{"formula": "α-SnSe", "sg": "Pnma, orthorhombic", "case": "bands: hse06, direction: fastest, kelvin: 300, field: 100, length: 50, screening: 0.074", "xc": "ensemble Monte Carlo (on r2SCAN's valleys corrected by HSE06, with an input set by hand)", "remark": "with an input chosen by hand, with couplings borrowed from higher states", "electron mobility parallel to the electric field (Monte Carlo) [cm²/(V s)]": 87}
{"formula": "Ti3WC4", "sg": "R-3m, rhombohedral", "xc": "time-dependent r2SCAN", "main peak position of the TDDFT energy-loss function [eV]": 24.5}
{"formula": "Ac2O3", "sg": "P-3m1", "xc": "HSE06", "lattice thermal conductivity along the most conductive direction at 300 K from the Boltzmann transport equation with HSE06 [W m⁻¹ K⁻¹]": 3.21}
{"formula": "NaPb4S5", "sg": "I4/m", "xc": "r2SCAN+rVV10", "unscreened plasma frequency along a [eV]": 2.16, "intraband plasma frequency for b-axis polarisation [eV]": 2.16, "c-axis plasma frequency [eV]": 3.71, "intraband plasma frequency maximised over crystal directions [eV]": 3.71}
{"formula": "Gd3CuO6", "sg": "P-1, triclinic", "case": "temperature: 300, grain: 50", "xc": "Boltzmann equation in r2SCAN+U", "remark": "without scattering by spins", "average lattice thermal conductivity at 300 K from the Boltzmann transport equation with r2SCAN+U [W m⁻¹ K⁻¹]": 3.69, "r2SCAN+U BTE phonon thermal conductivity κph in the direction of poorest heat conduction at 300 K [W m⁻¹ K⁻¹]": 3.09, "lattice thermal conductivity anisotropy κ_max/κ_min at 300 K (r2SCAN+U, BTE)": 1.33, "average lattice thermal conductivity at 300 K for a grain size of 50 nm (r2SCAN+U) [W m⁻¹ K⁻¹]": 2.4}
{"formula": "Ga4SnO8", "sg": "C2/m", "xc": "r2SCAN", "largest eigenvalue of κ_lat (r2SCAN, phonon BTE, T = 300 K) [W m⁻¹ K⁻¹]": 20.33, "relative increase in r²SCAN κ_lat at T = 300 K on removing phonon-isotope scattering [%]": 1.42}
{"formula": "SrLa4Te5", "sg": "I4/m, tetragonal", "case": "spin-orbit: if heavy", "xc": "the bands' velocities (r2SCAN, with PBEsol's spin-orbit correction)", "Drude plasma frequency from r2SCAN, SOC-corrected where applicable [eV]": 3.90}
{"formula": "Y3Mg2Os", "sg": "Cmmm, orthorhombic", "xc": "r2SCAN", "cell volume per atom [Å3/atom]": 25}
{"formula": "TaSbO4", "sg": "P-1", "xc": "r2SCAN", "enthalpy of formation [eV per atom]": -2.4}
{"formula": "CdI2-type GeI2", "xc": "G₀W₀@r2SCAN", "fast impact-ionisation onset E_onset (electrons, G0W0) [eV]": 5.41, "theoretical G0W0 band gap used for the impact ionization rates [eV]": 2.86, "G0W0 onset energy for rapid impact ionization by hot holes [eV]": 7.0, "G_0W_0 lifetime τe at E − E_CBM = 15 eV [fs]": 0.48, "lab value": "band gap 2.59 eV (optical measurement)"}
{"formula": "Mg3WN4", "sg": "Pmn21, orthorhombic", "case": "(120) face", "xc": "r2SCAN", "surface formation energy [J/m²]": 1.3}
{"formula": "KAlTiO4", "sg": "P31c, trigonal", "case": "(10-12) face", "xc": "r2SCAN", "remark": "may be polar", "surface formation energy [J/m²]": 1.3}
{"formula": "ZrTa2C", "sg": "I4/mmm, tetragonal", "xc": "r2SCAN", "magnetic moment [μB per atom]": 0.0}
{"formula": "Ta6Nb5", "sg": "C2/m, monoclinic", "xc": "r2SCAN+rVV10", "magnetic moment [μB per atom]": 0.0}
{"formula": "In2SnSe", "sg": "I-42d", "xc": "r2SCAN+rVV10", "Λ50 at 300 K (phonon BTE, r2SCAN) [nm]": 97.3, "four-phonon scattering fraction for heat-carrying modes at 300 K from the Boltzmann transport equation with r2SCAN [%]": 19.9}
{"formula": "Zr4CN", "sg": "I41md, tetragonal", "case": "(110) face", "xc": "r2SCAN", "work function Φ [eV]": 3.1}
{"formula": "V3Au2", "sg": "I4/mmm, tetragonal", "xc": "r2SCAN", "calculated density [g/cc]": 11.95, "energy relative to the most stable decomposition products [meV/atom]": 16, "cohesive energy of the solid [eV per atom]": 4.27, "density of states at the Fermi level [per eV per atom]": 0.68}
{"formula": "CuAl2AsSe2", "sg": "I-4m2, tetragonal", "xc": "DD-RSH-CAM with spin-orbit coupling", "theoretical E_gap [eV]": 2.3}
{"formula": "Ag3Al5", "sg": "Cm", "xc": "r2SCAN", "elastic shear modulus [GPa]": 43, "elastic modulus [GPa]": 112}
{"formula": "Bi2MoO6", "sg": "Pca21", "case": "(120) surface", "xc": "r2SCAN+rVV10", "remark": "perhaps lowered by a distortion", "surface formation energy [J/m²]": 0.8}
{"formula": "InSnBr3", "sg": "R3c, rhombohedral", "xc": "r2SCAN+rVV10", "incompressibility [GPa]": 11}
{"formula": "Sc2Fe3Si", "sg": "P63/mmc, hexagonal", "case": "(20-23) face", "xc": "r2SCAN", "surface formation energy [J/m²]": 2.1}
{"formula": "Zn3Mn9O16", "sg": "P-4m2, tetragonal", "xc": "derived from displacements and Berry phases for the dielectric response (r2SCAN)", "mean infrared-active phonon frequency [cm⁻¹]": 298}
{"formula": "YMoO3", "sg": "Pnma, orthorhombic", "xc": "Boltzmann equation in r2SCAN+U", "proportion of κ_lat due to intermode phonon tunnelling at 300 K (Boltzmann transport, r²SCAN+U) [%]": 30.15, "r2SCAN+U BTE mode-averaged phonon linewidth normalized by frequency at 300 K [%]": 6.55}